formula & symmetry & case & expt. & theory & remark & result \\
\hline
Cu4MgPb & P-6m2 & at 10 GPa & - & GGA-PBEsol & - & lattice parameter a 4.308 Å; unit-cell parameter c 5.159 Å; ρ$_{calc}$ 9.725 g/cm3; mean NN distance 2.472 Å \\
OsSr$_2$NaS$_6$ & Fm$\bar{3}$m & - & - & r2SCAN meta-GGA & - & DOS within ~0.2 eV of E$_F$ 0.869 states/eV per atom \\
SnCuO$_2$ & P4mm & - & - & PBE+D3(BJ) & - & bulk modulus K 35 GPa \\
C54-titanium disilicide & - & under uniaxial strain of +2% in the [001] direction & unstrained TiSi2 (Fddd): volume 14.14 Å³/atom (diffraction) & GGA-PBEsol & - & cell volume per atom 14.0 Å³/atom \\
ZrHf$_2$SSe$_5$ & P3m1 & - & - & r2SCAN meta-GGA & - & calculated E$_g$^dir 1.189 eV \\
TiZrHf$_2$Si$_4$ & Pm & - & - & GGA-PBE & - & E$_f$ -0.82 eV atom⁻¹ \\
NbZrPb$_2$O$_6$ & P4/mmm & under uniaxial strain of +2.4% in the [100] direction & - & GGA-PBEsol & - & unit-cell parameter c 4.084 Å; ρ$_{calc}$ 8.384 g/cm3; mean NN distance 2.182 Å; shortest center-to-vertex distance in the Pb coordination polyhedron 2.842 Å; distance from lead to the furthest atom in its first coordination sphere 2.962 Å; ⟨ε$_⊥$⟩ -0.989 % \\
yuanjiangite (SnAu) & - & - & volume 22.35 Å³/atom (diffraction) & PET-MAD-S 1.6 (machine-learned potential) & - & cell volume per atom 23.0 Å³/atom \\
Ga$_4$NPAs$_2$ & Amm2 & - & - & PET-OMat-S (machine-learned potential) & - & cell volume per atom 19.7 Å³/atom \\
AlScMgO$_4$ & R3m & under uniaxial strain of -1.6% in the [11$\bar{2}$0] direction & - & GGA-PBE & - & calculated band gap E$_g$ 4.20 eV \\
NiZn & R-3m & started as C2/m & - & GGA-PBE & - & ρ$_{calc}$ 8.431 g/cm3; mean NN distance 2.532 Å; lattice parameter a 2.642 Å; unit-cell parameter c 12.12 Å; shortest interatomic distance involving Ni 2.532 Å \\
MgTiSe3 & P4mm & - & - & vdW-DF-C09 & - & E$_f$ -0.83 eV atom⁻¹ \\
K6ZnSe4 & P63mc & +0.75% biaxial strain in the (0001) plane & - & GGA-PBE & - & cell volume per atom 33.6 Å³/atom \\
LiNaO & P6$_3$/mmc & - & - & GGA-PBE & - & E$_f$ -1.44 eV atom⁻¹ \\
HfSTe & - & 2D form, isotropic in-plane strain of +1% & - & PET-MAD-S 1.6 (machine-learned potential) & - & minimum optical phonon frequency ω$_{min}$ at the Γ point (imaginary modes negative) 95.20 1/cm \\
ZnB12C2 & R-3m & - & - & PET-OMAD-S (machine-learned potential) & - & bulk modulus K 198 GPa \\
HfMg & Cmcm & - & - & r2SCAN meta-GGA & without LO-TO splitting & highest-frequency Γ mode without LO–TO splitting 321 1/cm \\
Pd2CuSn & Pmm2 & - & - & vdW-DF-cx & - & DOS within ~0.2 eV of E$_F$ 0.415 states/eV per atom \\
Al$_3$RhRu$_2$ & P$\bar{3}$m1 & - & - & GGA-PBE & - & cell volume per atom 13.5 Å³/atom \\
gadolinium oxyselenide & P$\bar{3}$m1 & uniaxial [0001] strain of +1.5%, laterally clamped & - & SevenNet-l3i5+D3(BJ) (machine-learned potential) & - & minimum optical phonon frequency ω$_{min}$ at the Γ point (imaginary modes negative) 93.64 1/cm \\
ScSi$_2$NbO$_8$ & I$\bar{4}$m2 & biaxial ε$_∥$ = +1.2%, (001) plane & - & GGA-PBE & doubtful & hole conductivity effective mass (directional harmonic mean) 2.285 m₀ \\
Li$_6$S$_2$HI & C2 & biaxial ε$_∥$ = +3%, (001) plane & - & GGA-PBEsol & - & electron band mass 0.46 m₀ \\
ZnHgS$_2$ & P3m1 & - & - & r2SCAN meta-GGA & doubtful: the gap is so narrow that the bands may be inverted & hole conductivity effective mass (directional harmonic mean) 0.254 m₀ \\
lithium tetrabromopalladate(II) & P4/mmm & - & - & DFT-LDA & - & electron band mass 0.52 m₀ \\